Calculated properties

We ran MACE-MPA-0 (machine-learned potential) on tantalum niobium sulfide (TaNbS5) in Cm and found that its lowest optical phonon at the zone centre (negative if imaginary) is 41.07 cm⁻¹.
We ran PBEsol on HfTiN2 in P4/mmm (at 2 GPa) and found that its lowest optical phonon at the zone centre (negative if imaginary) is 209.2 cm⁻¹.
We ran GFN1-xTB (tight binding) on HfTi7N8 in P2/m (-0.5% biaxial strain in the (100) plane) and found that its volume is 9.2 Å³ per atom.
When In2AlGaP3As in Pmm2 is calculated with PBE, the volume is 24.2 Å³ per atom.
Experimentally, unstrained SiC (3C, F-43m) has a static permittivity of 9.7 (298 K). We ran PBEsol on 3C-SiC in F-43m (+2% biaxial strain in the (111) plane) and found that its static dielectric constant is 10.6.
We ran PBE on indium gallium aluminum oxide (InGa2AlO6) in Cm and found that its formation energy is -1.94 eV per atom.
We ran r²SCAN on In8AsPSb6 in Imm2 (uniaxial [100] strain of +0.75%) (remark: doubtful: the gap is so narrow that the bands may be crossed or inverted) and found that its calculated smallest direct gap is 0.022 eV.
When the Co-Fe compound Co3Fe in C2/m (+2.4% isotropic strain within the (001) plane) is calculated with SevenNet-0 (machine-learned potential), the volume is 11.2 Å³ per atom.
We ran PBEsol on AuSiAs in F-43m and found that its lowest optical phonon at the zone centre (negative if imaginary) is 143.3 cm⁻¹.
When magnesium cadmium zinc oxide (MgCdZn2O4) in R3m (+1.5% isotropic strain within the (11-20) plane) is calculated with MACE-MPA-0+D3(BJ) (machine-learned potential), the energy relative to the unstrained cell is 3.494 meV/atom and the mean in-plane stress, positive in tension is 2.869 GPa.
We ran AM05 on titanium niobium vanadium nitride (Ti2NbVN4) in Pmmm and found that its density of states within about 0.2 eV of the Fermi level is 0.561 states/eV per atom.
In experiments on unstrained ZrO2 (P21/c), the band gap is 5.5 eV. We ran PBEsol on monoclinic ZrO2 in P21/c (+1.6% biaxial strain in the (010) plane, other dimensions held) and found that its calculated band gap is 3.64 eV.
When InAlPBi in R3m (-1.5% isotropic strain within the (0001) plane) is calculated with PBEsol, the lattice constant a is 4.257 Å, the lattice constant c is 21.27 Å, the density is 5.696 g/cm³, the mean distance to the nearest neighbour is 2.494 Å, the shortest distance from P to its first shell of neighbours is 2.359 Å and the longest distance from P to its first shell of neighbours is 2.586 Å.
We ran PBEsol on the Li-Ag-Cu compound LiAgCu in Imma and found that its density of states within about 0.2 eV of the Fermi level is 0.299 states/eV per atom, its shear modulus (Hill average) is 36.23 GPa, its Young's modulus (Hill average) is 94.23 GPa, its Poisson's ratio (Hill average) is 0.300, its longitudinal speed of sound in a polycrystal is 4.507 km/s and its transverse speed of sound in a polycrystal is 2.408 km/s.
We ran PBE on Hf2ZrCN2 in C2 (+2.4% (001) biaxial strain, out-of-plane dimension fixed) (remark: doubtful) and found that its energy relative to the unstrained cell is 24.67 meV/atom.
When the Cd-Pt-In-Pb compound CdPtInPb in F-43m is calculated with PBEsol, the volume is 21.4 Å³ per atom.
We ran PET-OMAD-S+D3(BJ) (machine-learned potential) on cubic titanium(IV) sulfide in Fd-3m (remark: without LO-TO splitting) and found that its highest zone-center phonon is 387 cm⁻¹.
Measurements on CrCl3 (R-3) find an ordered moment of 2.86 μB (single crystal, for Cr, 5.5 K, single-crystal neutron diffraction). We ran LDA+U on rhombohedral chromium trichloride and found that its largest spin moment on one atom is 3.050 μB.
When GeSi2C3 in P63mc (-2.4% isotropic strain within the (11-20) plane) is calculated with GFN1-xTB (tight binding), the volume is 11.2 Å³ per atom.
We ran PBEsol on manganese iron palladium boride (MnFe2PdB2) in Cmm2 (+3% isotropic strain within the (100) plane) and found that its magnetic moment is 0.84 μB per atom.
As measured, unstrained ReO3 (Pm-3m) has a volume of 13.02 Å³/atom (diffraction). When cubic rhenium(VI) oxide (+1% isotropic strain within the (110) plane) is calculated with TPSS, the volume is 13.8 Å³ per atom.
We ran PBEsol on niobium zirconium titanium silicide (NbZrTi2Si8) in Amm2 and found that its volume is 14.7 Å³ per atom.
When TaNbCN in P3m1 is calculated with PET-OMat-S (machine-learned potential) (remark: without LO-TO splitting), the highest zone-center phonon is 675 cm⁻¹.
When SnGe4SiN8 in Pm is calculated with MACE-MPA-0+D3(BJ) (machine-learned potential), the bulk modulus is 169 GPa.